First-principles data

ZrNi2P2 (I4/mmm, tetragonal), +1% biaxial strain in the (100) plane / HSE12s (remark: without LO-TO splitting) / top zone-centre optical mode 475 cm⁻¹
Cd2Sc3InO8 (R-3m, rhombohedral), -3.6% biaxial strain in the (0001) plane / PBEsol (remark: without LO-TO splitting) / top zone-centre optical mode 647 cm⁻¹
Mg4Ta2O9 (P6_3/m, hexagonal) / r²SCAN+D3(BJ)-ATM (remark: without LO-TO splitting) / top zone-centre optical mode 844 cm⁻¹ [expt.: Mg4Ta2O9 (P-3c1): highest zone-centre phonon = 823 cm⁻¹ (powder, 84 K, Raman scattering)]
YNi4Sn (Cmmm, orthorhombic) / HISS (remark: without LO-TO splitting) / top zone-centre optical mode 319 cm⁻¹